First-principles data

r2SCAN+rVV10 run on Ni2AuCuSn4 (P-31m) finished: volume = 18.4 Å^3/atom
r²SCAN run on V₅RhSi₂ (P4̄m2) finished: volume = 12.8 Å^3/atom
r2SCAN+rVV10 run on Hf₂BiAs (R3̄m) finished: volume = 22.5 Å^3/atom
rVV10 run on C₃Te₈ (P1̄), at 1 GPa finished: volume = 28.6 Å^3/atom
MACE-MPA-0 (machine-learned potential) run on Rh₂Mg₃ (P3̄m1) finished: volume = 18.4 Å^3/atom
r²SCAN run on CuAlF4 (P-43m), at 4 GPa finished: volume = 12.8 Å^3/atom
PET-MAD-S 1.6 (machine-learned potential) run on Zr₅Ru₄Co (P4/mmm), at 3 GPa finished: volume = 16.8 Å^3/atom
r²SCAN run on Hf₂GaN (P6₃/mmc) finished: volume = 15.4 Å^3/atom
r2SCAN+D3(BJ) run on ethanedinitrile (Pbca) finished: volume = 15.9 Å^3/atom
optB88-vdW run on α-lithium antimonide, +3.6% biaxial strain in the (0001) plane finished: volume = 21.4 Å^3/atom; vs measured: unstrained Li3Sb (P63/mmc): volume = 19.88 Å³/atom (diffraction)
r2SCAN+SOC run on Nb₅Pb (Cmmm) finished: volume = 18.8 Å^3/atom
Tersoff (force field) run on CSi₅ (C222), +3% biaxial strain in the (010) plane finished: volume = 16.5 Å^3/atom